Calculated properties

Compound; Symmetry; Case; Functional; Remark; Result; expt.
Ba2TaO4; I4/mmm; neutral Ta vacancy, 35-atom cell, from the pure elements; DFT (r2SCAN); doubtful: it includes the strain energy of another functional's geometry; ΔEf -0.62 eV; -
Be2Cu4SiGeSe8; Imm2, orthorhombic; -; DFT (PBEsol); -; "electronic density of states near the Fermi level (within about 0.4 eV) 0.264 states/eV per atom; formation energy referenced to the Amm2 phases of BeCu2SiSe4 and BeCu2GeSe4 -1.159 meV atom⁻¹"; -
Sc12FeAl3; P4/mmm, tetragonal; -; DFT (PBEsol); -; "lattice parameter a 4.360 Å; length of lattice vector c 17.29 Å"; -
ZrRuRhGa (110) surface; F-43m, cubic; slab thickness = 8.8 Å; hybrid DFT (HSE06); -; electronic density of states near the Fermi level (within about 0.2 eV) 0.307 states/eV per atom; -
La2SbSe; P4/mmm, tetragonal; neutral lanthanum monovacancy (next to 2 Sb and 4 Se), 32-atom cell, chemical potentials of the pure elements; SevenNet-0 (machine-learned potential); -; ΔEf 2.24 eV; -
FeF3; I4_1/amd, tetragonal; iron-site cobalt, 1 of 8 replaced; hybrid DFT (HSE06); -; "calculated widest band gap in the vicinity of the Fermi level 3.655 eV; calculated E_gap (HOMO-LUMO) 3.655 eV; total spin moment ms of the cell 1 μB; largest atomic spin magnetic moment 4.276 μB"; -
TaRh6Pt5; Cmmm, orthorhombic; neutral rhodium monovacancy (next to 7 Pt, 4 Rh and 1 Ta), 36-site supercell; r2SCAN+SOC; -; electronic density of states near the Fermi level (within about 0.4 eV) 1.079 states/eV per atom; -
Ta3Mo5; I4mm, tetragonal; -; DFT (r2SCAN); -; "lattice parameter a 4.520 Å; length of lattice vector c 12.86 Å; crystallographic density Dx 12.93 g/cm³; average nearest-neighbour interatomic distance 2.751 Å; separation of the closest pair of atoms 2.729 Å"; -
Hf4AlP (101) surface; P4/mcc, tetragonal; slab thickness = 4.1 Å; hybrid DFT (HSE06); doubtful: it includes the strain energy of another functional's geometry; surface energy 1.97 J/m^2; -
Ga4Al2AsSb5; P1, triclinic; neutral gallium-on-aluminum antisite (next to 4 Sb), 36-atom cell, chemical potentials of the pure elements; PET-MAD-S 1.6 (machine-learned potential); -; ΔEf 0.02 eV; -
NbIr2Co; P4/mmm; Fe substituting for Co, 1 in 8; PBEsol+DMFT; -; "largest long-lived d-shell local moment in the paramagnetic state 0.718 μB; maximum short-time (τ = 0) d-shell moment 1.903 μB"; -
Ag3VSe4; P-43m; neutral V-on-Ag antisite, 32-atom cell; r2SCAN+D3(BJ)-ATM; -; calculated E_gap (HOMO-LUMO) 0.000 eV; -
TiNbCo4Al2; P-4m2, tetragonal; neutral niobium monovacancy, 32-atom cell, chemical potentials of the pure elements; TM; doubtful: it includes the strain energy of another functional's geometry; ΔEf 1.60 eV; -
MnFeHfSi2; I-4m2, tetragonal; -; HLE17; -; calculated bandgap 0.00 eV; -
MgScGa; P6_3/mmc, hexagonal; -; DFT (r2SCAN); -; atomic volume 19.2 A^3/atom; -
FeIr2Pt (100) surface; I-4m2, tetragonal; slab thickness = 5.7 Å; DFT (r2SCAN); -; "electronic density of states near the Fermi level (within about 0.2 eV) 1.130 states/eV per atom; DOS spin polarization near EF -9.71 %; largest atomic spin magnetic moment 3.330 μB"; -
CsVSe2; C2/c; (001) surface, 8.0 Å film; DFT (r2SCAN); -; surface energy 0.45 J/m^2; -
TaRu3Al2; P4/mmm, tetragonal; -; mBEEF; doubtful: it includes the strain energy of another functional's geometry; E_f -0.81 eV/atom; -
GeSb4Se4; P-3m1, trigonal; germanium-site aluminum, 1 of 4 replaced; rev-vdW-DF2; -; calculated E_gap (HOMO-LUMO) 0.000 eV; -
MgCdZnTe3; Imm2, orthorhombic; -; hybrid DFT (HSE06); -; calculated minimum vertical band gap 2.128 eV; -
Ca5Mg; P4/mmm, tetragonal; -; DFT (PBEsol); -; electronic density of states near the Fermi level (within about 0.4 eV) 1.119 states/eV per atom; -
Mg2MnI6; P-31m, trigonal; 2D form, layer number N = 1; HISS; -; EA 2.59 eV; -
ZnBi2O6 (10-10) surface; P-31m, trigonal; slab thickness = 9.5 Å; SevenNet-0 (machine-learned potential); -; surface energy 1.33 J/m^2; -
Hf2SSe3; -; 2D form; hybrid DFT (HSE06); -; ionization potential (IP) 6.23 eV; -
InGa2B2P5; R3m; (11-20) surface, 7.3 Å film; DFT (r2SCAN); -; calculated minimum vertical band gap 1.125 eV; -
MgSc2Zn; Fm-3m; (110) surface, 4.8 Å film; DFT (r2SCAN); -; vacuum work function 3.78 eV; -
Fe14AlSi; P4/mmm, tetragonal; -; PBEsol+DMFT; -; "largest long-lived d-shell local moment in the paramagnetic state 2.259 μB; maximum short-time (τ = 0) d-shell moment 2.570 μB"; -
MgZn2O3; P-3m1, trigonal; -; OFR2; -; calculated minimum vertical band gap 1.938 eV; MgZn2O3 (alloy, P63mc): band gap 3.99 eV (film, optical transmission)
La2ScIr4Ga3; C222, orthorhombic; -; r2SCAN+SOC; -; electronic density of states near the Fermi level (within about 0.4 eV) 0.526 states/eV per atom; -
Ta2AlO6 (001) surface; P4_2/mnm, tetragonal; slab thickness = 4.5 Å; optB88-vdW; doubtful: it includes the strain energy of another functional's geometry; surface energy 2.86 J/m^2; -
La4AgIn; P4/mmm; (110) surface, 5.5 Å film; hybrid DFT (HSE06); -; electronic density of states near the Fermi level (within about 0.2 eV) 0.802 states/eV per atom; -
MgSi2O5 (001) surface; Cmcm, orthorhombic; slab thickness = 14.4 Å; MS0; doubtful: it includes the strain energy of another functional's geometry; surface energy 0.88 J/m^2; -